According to PBEsol, ZrCrSi4C6 (space group #25) has a volume of 11.2 Å^3/atom.
At the HSE06 level, CdAg3 (space group #221) shows a volume of 18.4 Å^3/atom.
At the LDA level, TiW4 (space group #87) shows a volume of 15.3 Å^3/atom.
At the r2SCAN+D3(BJ) level, Hf2Sn3S4Se6 (space group #156) shows a volume of 24.6 Å^3/atom.
At the PBEsol level, CrTiSiC3 (space group P3m1) shows a volume of 11.3 Å^3/atom.
According to PET-OMAD-S (machine-learned potential), scheelite-type NaO4I (-0.5% biaxial strain in the (001) plane) has a volume of 14.4 Å^3/atom. As measured, unstrained NaO4I (I41/a) has a volume of 14.18 Å³/atom (diffraction).
At the PBEsol level, La4Zn4Mg3In (space group Pm) shows a volume of 24.3 Å^3/atom.
According to r2SCAN, NaSrHgBi (space group #216) has a volume of 30.7 Å^3/atom.
At the SevenNet-l3i5 (machine-learned potential) level, Bi2TeO6 (space group Aea2) (+0.75% biaxial strain in the (001) plane) shows a volume of 14.3 Å^3/atom.
At the PBEsol level, Fe6CN2 (space group P-31m) (at 5 GPa) shows a volume of 8.9 Å^3/atom.
At the PET-OMat-S (machine-learned potential) level, AgLiAl2Te4 (space group #82) shows a volume of 31.0 Å^3/atom.
According to r2SCAN, CuAl2-type iron digermanide (-1.5% uniaxial strain along [001]) has a volume of 14.2 Å^3/atom.
According to SOGGA, MnNi5Ga4 (space group #123) (at 10 GPa) has a volume of 11.2 Å^3/atom.
According to r2SCAN, SiSn (space group P3m1) (-2.25% biaxial strain in the (0001) plane) has a volume of 26.2 Å^3/atom.
According to HSE06+D3, V2Se3SH2 (space group #160) has a volume of 14.4 Å^3/atom.
At the PBEsol level, Hf3In2 (space group R-3m) (at 2 GPa) shows a volume of 20.7 Å^3/atom.
At the r2SCAN level, TiNbAl6 (space group #67) (at 2 GPa) shows a volume of 15.4 Å^3/atom.
At the rev-vdW-DF2 level, SrBi2O4 (space group #12) (-2% biaxial strain in the (100) plane) shows a volume of 17.7 Å^3/atom.
At the r2SCAN level, TiWPt2Al4 (space group Pmm2) (-2% biaxial strain in the (001) plane) shows a volume of 14.8 Å^3/atom.
According to SevenNet-0 (machine-learned potential), Mo3Pd (space group #223) has a volume of 15.7 Å^3/atom.
At the HSE06 level, CdGa4Sb4Se (space group #160) (-1.6% biaxial strain in the (0001) plane) shows a volume of 28.2 Å^3/atom.
At the HSE06 level, Al4Si2SeS (space group #5) shows a volume of 22.5 Å^3/atom.
According to r2SCAN, Ba2ScBiN6 (space group P4/mmm) (+0.8% uniaxial strain along [110]) has a volume of 16.2 Å^3/atom.
At the MACE-MPA-0+D3(BJ) (machine-learned potential) level, Mg2Hg6S5Se3 (space group #156) shows a volume of 26.4 Å^3/atom.
At the LDA level, 3R graphite (carbon) (-0.5% uniaxial strain along [11-20]) shows a volume of 8.3 Å^3/atom. Experimentally, unstrained C (R-3m) has a volume of 8.74 Å³/atom (diffraction).
According to r2SCAN, Mn2Fe4PtNi5 (space group #25) (remark: doubtful: it relaxed to a cell whose proportions differ from the given one's by over 8%) has a volume of 12.1 Å^3/atom.
At the PBEsol level, Cs2KGaF6 (space group #225) (+3% uniaxial strain along [001]) shows a volume of 18.2 Å^3/atom.
At the MACE-MPA-0+D3(BJ) (machine-learned potential) level, C4H5NO4S (space group #2) shows a volume of 10.7 Å^3/atom. In experiments on it, the volume is 10.29 Å³/atom (150 K, diffraction).
At the r2SCAN+D4 level, CH3N3O2Se (space group #2) (at 4 GPa) shows a volume of 10.0 Å^3/atom.
At the r2SCAN level, Sc8Fe3RuPd4 (space group #139) (+0.5% uniaxial strain along [001]) shows a volume of 16.6 Å^3/atom.
At the BEEF-vdW level, Sr2AsCl (space group #166) shows a volume of 32.6 Å^3/atom.
According to rVV10, C16H12N8Se2 (space group P-1) (at 4.5 GPa) has a volume of 8.9 Å^3/atom.